First-principles data

orthorhombic hafnium titanium oxide HfTiO4 [P2_12_12, no. 18]; r2SCANh; calculated band gap: 4.0 eV [expt.: HfTiO4 (orthorhombic, Pbcn): optical gap 3.42 eV (film, annealed, indirect allowed transition, XPS Hf:Ti 0.38:0.62, optical absorption)]
monoclinic rubidium tin hydride RbSnH [P2_1/m, no. 11]; r2SCAN+rVV10; calculated band gap: 0.8 eV
Li2Cd5O5 [P3m1]; DFT-HSE06; calculated band gap: 0.0 eV
triclinic BaY2Si2O7F2 [P-1, no. 2]; DFT-HSE06; calculated band gap: 6.9 eV
tetragonal Ag2InBSe4 [I-4, no. 82]; r2SCAN+rVV10; calculated band gap: 0.9 eV
tetragonal Mg2PbSiAs4 [I-4, no. 82]; r2SCAN+rVV10; calculated band gap: 0.8 eV
CuV(PO4)2 [P-1]; r2SCAN+U; calculated band gap: 1.4 eV
rhombohedral PbSiO3 [R-3, no. 148]; HSE06+D3; calculated band gap: 3.3 eV
La6OsO12 [R-3]; DFT-r2SCAN; calculated band gap: 0.3 eV
orthorhombic V3O4F2 [Pmn2_1, no. 31]; r2SCAN+U; calculated band gap: 0.2 eV
cubic Si3As4 [P-43m, no. 215]; DD-r2SCANH with spin-orbit coupling; calculated band gap: 1.0 eV
(CH3NH3)2HgCl4 [Cmce]; an optimally tuned hybrid with spin-orbit coupling; calculated band gap: 5.2 eV
rhombohedral gallium aluminum oxide GaAlO3 [R32, no. 155]; DFT-HSE06; calculated band gap: 6.0 eV [expt.: GaAlO3 (alloy, R-3c): band gap 6.45 eV (film, XPS energy-loss onset)]
gamma-BaAlF5 [P2_1, no. 4]; DD-RSH-CAM with spin-orbit coupling; calculated band gap: 13.9 eV
orthorhombic SrSeO4 [Pbcn, no. 60]; DFT-HSE06; calculated band gap: 4.2 eV
double perovskite K2LiInF6; DFT-r2SCAN; calculated band gap: 6.5 eV
orthorhombic sodium calcium manganese oxide NaCaMnO4 [Pnma, no. 62]; r2SCAN+U; calculated band gap: 2.2 eV
rhombohedral strontium thorium nitride SrThN2 [R-3m, no. 166]; DFT-r2SCAN; calculated band gap: 1.2 eV
zinc-blende GaP [F-43m]; G0W0 with spin-orbit coupling; calculated band gap: 2.4 eV [expt.: band gap 2.26 eV (zinc blende, indirect)]
tetragonal Be2SnSiP4 [I-4, no. 82]; DFT-HSE06; calculated band gap: 1.6 eV
cubic Pb2MgWO6; G0W0 with spin-orbit coupling; calculated band gap: 3.6 eV
orthorhombic BaSb2O(BO3)2 [Pnma, no. 62]; DFT-HSE06; calculated band gap: 4.2 eV
monoclinic K2La2O(BO3)2 [P2_1/c, no. 14]; DFT-HSE06; calculated band gap: 5.9 eV
yavapaiite-type BaHf(PO4)2; DFT-HSE06; calculated band gap: 6.8 eV